Within r2SCAN, ordered Sn0.125Si0.375Ge0.5C in #42 is found to have a mean atomic volume of 11.7 Å^3/atom. Within EAM (force field), Co3Ta in #194 is found to have a mean atomic volume of 12.2 Å^3/atom. In the lab, Co3Ta (Pm-3m) shows a volume of 12.36 Å³/atom (diffraction). Within HSE06, Al2GaNP2 in #44 is found to have a mean atomic volume of 16.7 Å^3/atom. iridium pernitride (IrN2) in #14 was studied in r2SCAN, where its mean atomic volume equals 9.3 Å^3/atom. Within r2SCAN, Bi4Y3Ca in #13 is found to have a mean atomic volume of 32.2 Å^3/atom. Within r²SCAN+SOC, Zr2N2Te in #164 is found to have a mean atomic volume of 16.8 Å^3/atom. CaLa2CSn in Cmmm was studied in r2SCAN, where its mean atomic volume equals 27.4 Å^3/atom. Within PBEsol, In2AgAuNi in #156 is found to have a mean atomic volume of 18.6 Å^3/atom. Within r2SCAN, ordered Nb3Te0.5S0.5 in #200 is found to have a mean atomic volume of 17.3 Å^3/atom. BiPb2ScO6 in #14 was studied in r2SCAN, where its mean atomic volume equals 14.1 Å^3/atom. Within PET-OMat-S (machine-learned potential), Cu4Au5Mg in #123 is found to have a mean atomic volume of 15.5 Å^3/atom. Sc4TeS3Se in #2 was studied in MACE-MPA-0 (machine-learned potential), where its mean atomic volume equals 21.6 Å^3/atom.